Measurements on YCl3 (C2/m) find a = 6.92, b = 11.94, c = 6.44 Å (diffraction, on the paper's own axes). vdW-DF3-opt2 gives yttrium trichloride (YCl₃) [C2/m, No. 12] a cell parameter a of 6.850 Å, a b-axis length of 11.747 Å, a lattice parameter c of 6.302 Å and an angle between the a and c axes of 111.22 deg.
As measured, TaCl4 (C2/m) has a = 11.898, b = 6.775, c = 8.145 Å (diffraction cell quoted from ICSD 402406, on the paper's own axes). r²SCAN0 predicts that TaCl4 [C2/m] has a cell parameter a of 12.265 Å, a b-axis length of 6.758 Å, a lattice parameter c of 8.423 Å and an angle between the a and c axes of 131.33 deg.